First-principles data

* cubic AlN [F-43m, no. 216], uniaxial [110] strain of -3%: HSE06 theoretical direct band gap 5.564 eV, E_strain 10.66 meV/atom, uniaxial normal stress (compression negative) -11.12 GPa [lab value: AlN (F-43m): smallest direct gap 5.93 eV (film, spectroscopic ellipsometry)]
* tetragonal Al3PSb2 [I-4m2, no. 119]: LAK theoretical direct band gap 1.419 eV
* MgZnSe2 [P-4m2]: PBEsol theoretical direct band gap 1.745 eV
* Cu3NbS2Te2 [Cmm2], on the lattice of Cu3VS2Te2: PBEsol theoretical direct band gap 1.435 eV
* rhombohedral Cd2Zn3Se3Te2 [R3m, no. 160], -1% equibiaxial strain in (11-20): HSE06 theoretical direct band gap 0.927 eV, E_strain 1.572 meV/atom, avg. in-plane stress (+ = tension) -0.916 GPa
* tetragonal AgAuZnSiSe4 [I-4, no. 82]: MS2 theoretical direct band gap 0.345 eV
* rhombohedral Ga3B4P7 [R3m, no. 160]: DSH theoretical direct band gap 1.782 eV
* tetragonal Ca4BiTeSBr [I-4m2, no. 119]: r2SCAN+SOC theoretical direct band gap 1.128 eV
* trigonal Mg3CdZn4Te8 [P3m1, no. 156]: DD-r2SCANH theoretical direct band gap 2.367 eV
* tetragonal Cu2InGaS4 [I-4, no. 82]: HSE06 theoretical direct band gap 1.708 eV
* rhombohedral SnH [R-3m, no. 166]: HSE06+D3 (remark: doubtful: it relaxed to a cell whose proportions differ from the given one's by over 8%) theoretical direct band gap 0.683 eV
* orthorhombic Ga2TiO5 [Cmcm, no. 63]: r2SCAN theoretical direct band gap 3.476 eV
* A-type La2O3, uniaxial [11-20] strain of +3%, laterally clamped: DD-RSH-CAM theoretical direct band gap 6.608 eV [lab value: La2O3 (C-form, Ia-3): optical gap 5.6 eV (film, onset of strong absorption, UV absorption edge)]
* Be2Cd2ZnTe5 [R3m]: r2SCAN theoretical direct band gap 1.726 eV
* CdZnSc4O8 [F-43m]: PBEsol theoretical direct band gap 3.033 eV
* stannite Cu2HgGeS4 [I-42m], +1% biaxial strain in the (110) plane: PBE0 theoretical direct band gap 1.752 eV [lab value: unstrained Cu2HgGeS4 (high-temperature orthorhombic, Pmn21): band gap 1.6 eV]
* In3AlAs2Sb2 [P3m1], -2% uniaxial strain along [0001]: HSEsol theoretical direct band gap 0.237 eV, uniaxial normal stress (compression negative) -2.281 GPa
* Ba3PtO4 [I4/mmm], +1% biaxial strain in the (001) plane, other dimensions held: PBEsol theoretical direct band gap 1.768 eV
* Ca2V2O7 [P-1], +2% biaxial strain in the (001) plane: HSEsol theoretical direct band gap 4.470 eV [lab value: unstrained Ca2V2O7 (P-1): band gap 2.67 eV (powder, UV-visible absorption edge)]
* monoclinic MgZnHg4Se4Te2 [Cm, no. 8], under 8 GPa pressure: HSE06 theoretical direct band gap 1.375 eV
* hexagonal CuCN [P6mm, no. 183], in the AuCN lattice: mTASK theoretical direct band gap 3.131 eV
* tetragonal GaPO4 [I-4, no. 82], uniaxial [110] strain of +0.5%: HSE06 theoretical direct band gap 7.029 eV, E_strain -0.036 meV/atom, uniaxial normal stress (compression negative) 0.186 GPa [lab value: unstrained GaPO4 (P3121): band gap 7.1 eV]
* monoclinic InAl3P2As2 [Cm, no. 8]: PBEsol theoretical direct band gap 1.698 eV
* rhombohedral ordered Cd0.2Zn0.8Te [R3m, no. 160]: HSE06 theoretical direct band gap 1.894 eV